1. Ca3HfN6Zr2 (C2/m), (100)-oriented surface, 21.1 Å thick layer: PBEsol electron affinity χ 2.97 eV
2. BrHK2S (P21/m), (010)-oriented surface, 9.6 Å thick layer: HSE12s electron affinity χ 1.53 eV
3. GeS2Se4Sn2 (C2/m): HSE06+D3 calculated electronic band gap 1.15 eV
4. Al3Ga2PtSc3 (P-62m), (10-10)-oriented surface, 17.3 Å thick layer: HSE12 (remark: doubtful: it includes the strain energy of another functional's geometry) surface formation energy 1.83 J/m^2
5. Ni2PdPt (R3m), (11-20)-oriented surface, 4.0 Å thick layer: r²SCAN DOS near EF (about ±0.2 eV) 0.839 states/eV per atom, spin polarization near EF -58.35 %, largest local magnetic moment (spin contribution) 1.069 μ_B
6. NiSc3Zn2 (P4/mmm): SevenNet-l3i5 (machine-learned potential) volume 17.8 Å^3/atom
7. L10 CoPt (P4/mmm), Na substituting for Co, 1 in 16: PBEsol substitutional energy 1.17 eV
8. C3N5Ta3W5 (Pm), neutral N vacancy (site 1 of 5), vs. pure elements, 32 atoms/cell: TM (remark: doubtful: it includes the strain energy of another functional's geometry) energy of formation 1.41 eV
9. Ni2P3Zr2 (P-1), substitutional Fe impurity at the Ni site (site 1 of 2), 1/8 substitution: HSE06 DOS near EF (about ±0.4 eV) 0.337 states/eV per atom
10. ScSi4TiZr4 (P4/m), substitutional Ga impurity at the Si site, 1/16 substitution: r²SCAN DOS near EF (about ±0.4 eV) 0.806 states/eV per atom
11. Cl4Mn (P2/c): LDA calculated largest gap near EF 0.770 eV, calculated energy gap between occupied and unoccupied states 0.770 eV
12. HfMg2O6Sn (R3), neutral Mg vacancy (site 1 of 2), 40-atom simulation cell: MS-PBEl total magnetization of the cell 2 μ_B, largest local magnetic moment (spin contribution) 0.267 μ_B
13. CoNiCu3 (R3m): MACE-MPA-0 (machine-learned potential) bulk elastic modulus 157 GPa
14. N4NbTi3 (Pm-3m), substitutional Fe impurity at the Ti site, 1/12 substitution: r²SCAN (remark: doubtful) total magnetization of the cell 3.429 μ_B
15. Cs5CuSb2 (R-3m), (11-20)-oriented surface, 6.3 Å thick layer: LDA VBM depth below vacuum 1.05 eV
16. Bi2SbTe (R-3m), (10-10)-oriented surface, 8.0 Å thick layer: SOGGA (remark: doubtful: it includes the strain energy of another functional's geometry) surface formation energy 0.42 J/m^2
17. Fe3Ge2Mn3 (P-6m2), neutral B interstitial defect, vs. pure elements, 24 atoms/cell: MACE-MPA-0 (machine-learned potential) energy of formation 0.22 eV
18. Ba3Rh7B2 (C2/m), neutral Rh vacancy (6-fold site), 36-atom cell: HSE06 DOS near EF (about ±0.4 eV) 0.451 states/eV per atom
19. FeSi-type RuSi, substitutional Os impurity at the Ru site, 1/16 substitution: evGW0@r2SCAN calculated largest gap near EF 0.419 eV, calculated energy gap between occupied and unoccupied states 0.419 eV; vs expt.: undoped RuSi (P213): band gap = 0.26 eV (electrical transport)
20. CGe9 (Imm2), (100)-oriented surface, 3.8 Å thick layer: WC VBM depth below vacuum 4.92 eV
21. Ge5Si2Sn5 (P3m1), substitutional Sb impurity at the Ge site (site 1 of 5), 1/15 substitution: PBEsol (remark: doubtful) substitutional energy 0.45 eV
22. Mg5O7Zn2 (Immm): mBEEF calculated largest gap near EF 3.797 eV, calculated energy gap between occupied and unoccupied states 3.797 eV
23. BaPdGe3 (I4mm), (100) surface, 6.8 Å film: r2SCAN+SOC work function Φ 3.61 eV
24. CaZn11 (I41/amd), substitutional Cd impurity at the Zn site (site 1 of 3), 1/22 substitution: PBEsol substitutional energy 0.03 eV